Calculated properties

In2Cu2AgNi (P3m1, No. 156) was studied in PET-OMat-S (machine-learned potential) (remark: without LO-TO splitting), where its highest optical phonon frequency at Γ equals 182 cm-1.
Within PBEsol, HfSn3O8 (Cmmm) (-2.25% biaxial strain in the (100) plane, other dimensions held) (remark: without LO-TO splitting) is found to have a highest optical phonon frequency at Γ of 817 cm-1.
LiSe8 (Cm, No. 8) was studied in MACE-MPA-0 (machine-learned potential) (remark: doubtful: it relaxed to a cell whose proportions differ from the given one's by over 8%; without LO-TO splitting), where its highest optical phonon frequency at Γ equals 315 cm-1.
Within PBEsol, Al2Fe3Ti (P4/mmm, No. 123) (remark: without LO-TO splitting) is found to have a highest optical phonon frequency at Γ of 362 cm-1.
Within PET-OMat-S (machine-learned potential), CuPt8 (I4/mmm, No. 139) (remark: without LO-TO splitting) is found to have a highest optical phonon frequency at Γ of 176 cm-1.
Zn2Si2P3Bi (C2) was studied in PET-OMat-S (machine-learned potential) (remark: without LO-TO splitting), where its highest optical phonon frequency at Γ equals 445 cm-1.
HgZn3SSe3 (Pm, No. 6) was studied in Stillinger-Weber (force field) (remark: without LO-TO splitting), where its highest optical phonon frequency at Γ equals 425 cm-1.
MoPt2TeSe5 (Cm, No. 8) was studied in PBEsol (remark: without LO-TO splitting), where its highest optical phonon frequency at Γ equals 310 cm-1.
Within MACE-MPA-0 (machine-learned potential), Al7P2As2Sb3 (R3m, No. 160) (remark: without LO-TO splitting) is found to have a highest optical phonon frequency at Γ of 403 cm-1.
Within vdW-DF-C09, Ir2CuAl (P4/mmm) (remark: without LO-TO splitting) is found to have a highest optical phonon frequency at Γ of 334 cm-1.
HfGeSi2O8 (I-4m2, No. 119) was studied in PBEsol (remark: without LO-TO splitting), where its highest optical phonon frequency at Γ equals 1067 cm-1.
CdSn5Te6 (C2/m) was studied in MACE-MPA-0 (machine-learned potential) (remark: without LO-TO splitting), where its highest optical phonon frequency at Γ equals 118 cm-1.
AlCo2Fe2 (R-3m, No. 166) was studied in LDA (remark: without LO-TO splitting), where its highest optical phonon frequency at Γ equals 374 cm-1.
Within SevenNet-0+D3(BJ) (machine-learned potential), Zn2Mg2SeTe3 (P3m1, No. 156) (remark: without LO-TO splitting) is found to have a highest optical phonon frequency at Γ of 283 cm-1.
Within EAM (force field), Pt2Co3Mo3 (Pmm2, No. 25) (remark: without LO-TO splitting) is found to have a highest optical phonon frequency at Γ of 350 cm-1.
Within GFN1-xTB (tight binding), PtS (P42/mmc) (+1.5% biaxial strain in the (001) plane) (remark: doubtful: it relaxed to a cell whose proportions differ from the given one's by over 8%; without LO-TO splitting) is found to have a highest optical phonon frequency at Γ of 375 cm-1.
Sc3Ti2N4 (R-3m) was studied in PBEsol (remark: without LO-TO splitting), where its highest optical phonon frequency at Γ equals 618 cm-1.
MgGeO3 (magnesium metagermanate) (P21/m, No. 11) was studied in MACE-MPA-0+D3(BJ) (machine-learned potential) (remark: without LO-TO splitting), where its highest optical phonon frequency at Γ equals 813 cm-1. Measurements on MgGeO3 (R-3) find a highest zone-centre phonon of 719 cm⁻¹ (powder, 293 K, Raman spectroscopy).
Cd4MgSeTe4 (R3m, No. 160) was studied in PET-OMat-S+D3(BJ) (machine-learned potential) (remark: without LO-TO splitting), where its highest optical phonon frequency at Γ equals 272 cm-1.
Within MACE-MPA-0 (machine-learned potential), Y4AuCd (P4/mmm) (remark: without LO-TO splitting) is found to have a highest optical phonon frequency at Γ of 112 cm-1.
Mn2CoMg (F-43m) was studied in PBEsol (remark: not the ground state; without LO-TO splitting), where its highest optical phonon frequency at Γ equals 347 cm-1.
Within r2SCAN+rVV10, C10H14O4Pt (P-1, No. 2) (pressure: 6 GPa) (remark: without LO-TO splitting) is found to have a highest optical phonon frequency at Γ of 3244 cm-1.
ScAsSb (P4/nmm, No. 129) was studied in PBEsol (remark: without LO-TO splitting), where its highest optical phonon frequency at Γ equals 214 cm-1.
HgAgRbS2 (I-4m2, No. 119) was studied in PET-OMAD-S (machine-learned potential) (remark: without LO-TO splitting), where its highest optical phonon frequency at Γ equals 242 cm-1.
Within PET-OMat-S (machine-learned potential), Bi2Ti (Pnma, No. 62) (remark: without LO-TO splitting) is found to have a highest optical phonon frequency at Γ of 205 cm-1.
Within MACE-MPA-0 (machine-learned potential), TaNbFe4 (P-3m1) (remark: without LO-TO splitting) is found to have a highest optical phonon frequency at Γ of 273 cm-1.
Within PBEsol, Nb5Ti2 (C2/m, No. 12) (remark: without LO-TO splitting) is found to have a highest optical phonon frequency at Γ of 208 cm-1.
InGaAl4As4P2 (Cm) was studied in MACE-MPA-0+D3(BJ) (machine-learned potential) (remark: without LO-TO splitting), where its highest optical phonon frequency at Γ equals 411 cm-1.
Within SevenNet-0 (machine-learned potential), GeSi7 (P-4m2, No. 115) (remark: without LO-TO splitting) is found to have a highest optical phonon frequency at Γ of 405 cm-1.
Within SevenNet-0+D3(BJ) (machine-learned potential), Ag2CuPCl6 (R3, No. 146) (remark: without LO-TO splitting) is found to have a highest optical phonon frequency at Γ of 479 cm-1.
Within PBEsol, Ti6CO2 (P-31m, No. 162) (remark: without LO-TO splitting) is found to have a highest optical phonon frequency at Γ of 648 cm-1.
Within MEAM (force field), CsCl-type ZrCu (remark: without LO-TO splitting) is found to have a highest optical phonon frequency at Γ of 183 cm-1.